Simulation summary

r²SCAN gives Ba2In2O5 [Ima2] (remark: without LO-TO splitting) a highest zone-center phonon of 643 cm⁻¹.
As measured, Ba2SnO4 (I4/mmm) has a volume of 16.17 Å³/atom (diffraction). GGA-PBEsol predicts that Ba2SnO4 [Fddd] has a volume of 19.7 Å³ per atom.
GGA-PBEsol gives Co3Ga2Ge [Cmmm] a formation energy of -0.27 eV per atom.
HSE06+D3(BJ) gives As4Se5 [P21/m] (at 1.5 GPa) (remark: without LO-TO splitting) a highest zone-center phonon of 274 cm⁻¹.